Calculations on a (11$\bar{2}$0)-oriented surface of rhombohedral Al$_3$As$_3$BiGa (R3m) (4.1-Å-thick slab) with DFT-HSE06 yield a calculated lowest direct bandgap of 2.471 eV.
Calculations on a 2D slab of monoclinic MoTe$_4$W (Cm) (3-layer stack) with DFT-HSE06 yield a calculated lowest direct bandgap of 1.440 eV.
Calculations on ferroelectric LiNbO$_3$ with HSE06@PBE yield a calculated lowest direct bandgap of 5.493 eV. In experiments on it, the smallest direct gap is 3.8 eV (single crystal, optical absorption).
Calculations on a 2D slab of monoclinic BiSbSe$_2$Te (C2/m) (2-layer stack) with PBE+D3(BJ) yield a calculated lowest direct bandgap of 0.544 eV. Experimentally, bulk BiSbSe2Te (alloy, R-3m) has a band gap of 0.26 eV (5 K, onset of infrared transmittance).
Calculations on a (010)-oriented surface of orthorhombic GeSi$_4$Sn (Imm2) (4.0 Å layer with hydrogen surface passivation) with DFT-HSE06 yield a calculated lowest direct bandgap of 2.312 eV.
Calculations on the (10-10) surface of 2H-SiC (P63mc) (10.7 Å film, hydrogen-capped) with HSE06@PBE yield a calculated lowest direct bandgap of 4.068 eV. Experimentally, bulk SiC (cubic, F-43m) has a smallest direct gap of 6.0 eV (300 K).
Calculations on a (110)-oriented surface of monoclinic AgPS$_3$ (C2/m) (11.3-Å-thick slab) with vdW-DF-cx yield a calculated lowest direct bandgap of 1.675 eV.
Calculations on a (11$\bar{2}$0)-oriented surface of rhombohedral Al$_3$As$_4$Ga$_2$Sb (R3m) (8.2-Å-thick slab) with DFT-PBEsol yield a calculated lowest direct bandgap of 1.199 eV.
Calculations on a thin (100)-oriented layer of GaInO$_3$ (roughly 13 angstroms thick, using the ordered phase's crystallographic axes) with DFT-PBEsol yield a calculated lowest direct bandgap of 1.852 eV.
Calculations on a (010)-oriented surface of monoclinic Bi$_2$Pb$_2$Te$_5$ (Cm) (6.3-Å-thick slab) with DFT-PBE yield a calculated lowest direct bandgap of 1.029 eV.
With DFT (LDA), we obtain for the (100) surface of SnSi (Pmma) (6.3 Å film, hydrogen-capped) a calculated lowest direct bandgap of 1.390 eV.
With HSE06@PBE, we obtain for hexagonal TeZn (P6$_3$mc) (remark: doubtful: the k-mesh, or the interpolation on it, may be too coarse) a calculated lowest direct bandgap of 2.235 eV. When TeZn (cubic, F-43m) is measured, the band gap is 2.2 eV (298 K).
With DFT-HSE06, we obtain for a (10$\bar{1}$0)-oriented surface of hexagonal HgS (P6$_3$mc) (10.8-Å-thick slab) a calculated lowest direct bandgap of 0.782 eV. When bulk HgS (hexagonal, P3121) is measured, the band gap is 2.0 eV (300 K).
Calculations on trigonal Cd$_2$SeTe (P3m1) with DFT-PBEsol (remark: doubtful: the gap is so narrow that the bands may be crossed or inverted) yield a calculated lowest direct bandgap of 0.091 eV.
With PBE0@PBE, we obtain for a (0001) film of SiO2 (about 7 Å thick) a calculated lowest direct bandgap of 6.234 eV.
Calculations on a (001)-oriented surface of monoclinic GeO$_4$Sn (P2$_1$/c) (5.1-Å-thick slab) with HSE06@PBE yield a calculated lowest direct bandgap of 2.648 eV.